Calculated properties

monoclinic strontium aluminate, -1% biaxial strain parallel to (100) by DFT (PBEsol) -> volume per atom 13.5 Å³/atom [experimental value: unstrained SrAl2O4 (P21): volume = 13.71 Å³/atom (diffraction)]
GaFeSi [C2/m, #12] by DFT (PBEsol) -> magnetic moment 0.11 Bohr magnetons per atom
C2As2F12N2Te4 [P21/c, #14], at a pressure of 4 GPa by DFT-LDA (remark: doubtful) -> hole conductivity effective mass (directional harmonic mean) 1.909 m_0
WNbB2 [Amm2, #38] by v2-sregTM (remark: doubtful) -> average Fermi velocity 5.900 10⁵ m/s
SeO2 (selenium dioxide) [P212121, #19], applied [100]–[001] shear of +3.6% by rev-vdW-DF2 (remark: doubtful) -> hole conductivity effective mass (directional harmonic mean) 3.484 m_0
MoNbSi2C4 [P3m1, #156], P3m1 ordered phase, 30% dissimilar pairs by mBEEF (remark: doubtful: it includes the strain energy of another functional's geometry) -> energy measured from that of the P3m1 ordering with an unlike-pair fraction of 40% -57.85 meV/atom
Mg4KPAs2 [P4/mmm, #123] by r2SCAN meta-GGA -> volume per atom 24.7 Å³/atom
L10 AgAu by DFT-LDA -> electronic density of states near the Fermi level (within about 0.2 eV) 0.293 states/eV per atom, average Fermi velocity 12.02 10⁵ m/s